the GaCu2Ca2 (310) surface (Immm) was studied in PBEsol, where its work function φ equals 3.27 eV.
BiLiNaKO4 (P2/c) was studied in r2SCAN+rVV10, where its mass density equals 5.43 g/cc, its energy relative to competing phases equals 23 meV per atom and its cohesion energy equals 3.77 eV per atom.
arsenic sesquisulfide (Fd-3m) was studied in r2SCAN+rVV10, where its bulk modulus B equals 6 GPa. Experiment gives As4S6 (monoclinic alpha (orpiment), P21/c) a bulk modulus of 13.3 GPa (300 K, high-pressure powder XRD).
Sc2CoCaSbI4 (R3m) (compare: mixture) was studied in PBEsol against the same mixture relaxed again, where its formation energy with respect to competing phases (PBEsol) equals -19 meV per atom.
strontium dioxide (I4/mcm) was studied in r²SCAN, where its E_form equals -1.96 eV per atom. Measurements on SrO2 (I4/mmm) find a formation enthalpy of -641.42 kJ/mol (298 K).
The (11-1) surface of SrLa2IrO6 (P21/c) was studied in r²SCAN, where its E_surf equals 1.05 J m-2.
The (11-21) surface of CaRh3Ga2 (P6/mmm) was studied in r²SCAN, where its work function φ equals 4.27 eV.
Within r²SCAN, Sc9Ge11 (Pmmn) is found to have an E_form of -0.78 eV per atom.
Within HSE06, Cu2Y2O5 (Pna2_1) is found to have an E_form of -2.38 eV per atom. In experiments on it, the formation enthalpy is -2210 kJ/mol (powder, 298.15 K).
Within r²SCAN, Al3ZnCu2PS5 (P-4) is found to have an atomic volume of 18.9 Å3/atom.
Within QSGW, CaNa7Si8O7N9 (P1) is found to have a computed band gap Eg of 6.76 eV.
Within r2SCAN+rVV10, SbO2(OH)·H2O (P21) is found to have a bulk modulus B of 72 GPa.
AgCa2Si2 (C2/m) was studied in PBEsol, where its shear modulus G equals 42 GPa and its Young's modulus E equals 103 GPa.
LiGeNbO5 (Pnma) was studied in r²SCAN, where its mass density equals 4.28 g/cc, its energy relative to competing phases equals 5 meV per atom and its cohesion energy equals 5.69 eV per atom.
Within r2SCAN+rVV10, the Sr3BrCl5 (10-1) surface (C2/m) is found to have an IP of 7.09 eV.
Within r²SCAN, copper(I) arsenide (I4/mmm) is found to have a shear modulus G of 25 GPa and a Young's modulus E of 71 GPa.
The (011) surface of Mg2Ta2Mo3N8 (Cmc21) was studied in PBEsol (remark: may be polar), where its E_surf equals 2.52 J m-2.
Within r²SCAN, the Pd2NiTe2 (001) surface (C2) (NSP calculation) is found to have a work function φ of 4.68 eV.
Within HSE06, a neutral oxygen monovacancy in gallium orthoborate (P6_322) is found to have a total magnetic moment change ΔM upon vacancy formation of 0.00 μB.
HfBaGe3O9 (P321) was studied in HSE06, where its computed direct band gap equals 3.77 eV and its computed Eg (with SOC) equals 3.71 eV.
CuW7C8 (Fm-3m) (NSP calculation) was studied in r²SCAN, where its atomic volume equals 10.3 Å3/atom.
ScGdRb2O4 (P2/c) was studied in r2SCAN+U, at the ground state's structure, where its Ce(III) 5d level depth below EC (est.) equals 0.16 eV.
Within r²SCAN, Zr5Hf2B4N4 (P6_3/mmc) is found to have an atomic volume of 12.0 Å3/atom.
CdK2SiO4 (I-4) was studied in r²SCAN, where its computed direct band gap equals 3.74 eV.
ZnCdSeS (R3m) was studied in the study of doping limits (r2SCAN, against HSE06's band edges), where its n-type Fermi-level limit below EC equals -0.46 eV and its p-type doping limit above the VBM equals -0.39 eV.
Within r²SCAN, the (101) surface of CaNb2Ga4 (I4/mmm) is found to have a work function φ of 3.15 eV.
Within r²SCAN, Zn2Si5O12 (C2) is found to have a magnetic moment per atom of 0.00 μB/atom.
The (010) surface of Ac2GaN3 (C2/c) was studied in DD-RSH-CAM, as a correction to r2SCAN+rVV10 (remark: about 1.3 eV more on a face of like energy), where its DD-RSH-CAM ionization potential equals 2.64 eV and its electron affinity χ calculated with DD-RSH-CAM equals -0.25 eV.
Mg3RbCs2F9 (R-3m) was studied in HSE06, where its computed band gap Eg equals 9.14 eV.
Within RPBE, the AlCu4Ni7 (103) surface (Pmmm) is found to have a ΔE_H (RPBE) of -0.58 eV, an adsorption energy of OH calculated with the RPBE functional of -0.19 eV and a RPBE ΔΔE_ads (H − OH) of -0.39 eV.
Nb3IrLa12O28 (Pm) was studied in HSE06 (remark: the magnetic order is undecided), where its maximum magnetic moment on an individual atom equals 0.92 μB and its spontaneous magnetization equals 0.04 T.
lithium strontium orthosilicate (Ama2) was studied in r²SCAN, where its mass density equals 3.54 g/cc, its energy relative to competing phases equals 21 meV per atom and its cohesion energy equals 5.48 eV per atom.